DFT-HSE06 predicts that a V_Tl^{0} center in TlGeI3 (#62) (40-atom supercell, referenced to the pure elements) (remark: doubtful: it includes the strain energy of another functional's geometry) has a formation energy of 2.03 eV.

DFT (LDA) predicts that a V_Ga^{0} center (site 1 of 3) in Ga5InP6 (#3) (24-atom supercell, referenced to the pure elements) (remark: doubtful: it includes the strain energy of another functional's geometry) has a formation energy of 4.28 eV.

r2SCAN+SOC predicts that GaZnNb(100) surface (#129) (9.2 Å slab) has a surface energy of 2.08 J/m².

Experiment gives undoped MgGeO3 (Pbca) an optical gap of 5.68 eV (polycrystal, 295 K, diffuse reflectance). DFT-HSE06 predicts that a Te_Mg center in ilmenite-type MgGeO3 (#148) (substitution level 1/8) has a theoretical widest gap near the Fermi level of 2.335 eV and a theoretical gap between filled and empty levels of 2.335 eV.